Computed values

[GGA-PBE] NbTa3O8 (C2/m): theoretical band-gap energy = 0.00 eV
[LDA] WMo2 (Cmcm), (001) surface, 4.4 Å film: theoretical band-gap energy = 0.00 eV
[GGA-PBEsol] ordered PbS₀.₅Se₀.₅(10-10) (R-3m, #166), t_film = 6.1 Å (remark: doubtful: the gap is so narrow that the bands may be crossed or inverted): theoretical band-gap energy = 0.11 eV; vs observed: bulk PbS0.5Se0.5 (alloy, Fm-3m): band gap = 0.33 eV (300 K)
[HSE] MnBi₂Te₄ (R-3m, #166), nanosheet, 2L: theoretical band-gap energy = 0.98 eV; vs observed: MnBi2Te4 (R-3m): band gap = 0.06 eV (film, 2 layers, 7 eV laser ARPES)
[optB88-vdW] CrB-type CaSi(001), t_film = 7.8 Å: theoretical band-gap energy = 0.00 eV
[HSE] RbBr, (001) film, about 10 Å thick, with Ag for the outermost Rb: theoretical band-gap energy = 2.62 eV
[HSEsol] InGaAlAs3 (P3m1), (11-20) surface, 8.2 Å film: theoretical band-gap energy = 1.68 eV
[HSE] ZnWO4 (P2/c), (001) surface, 7.5 Å film: theoretical band-gap energy = 4.18 eV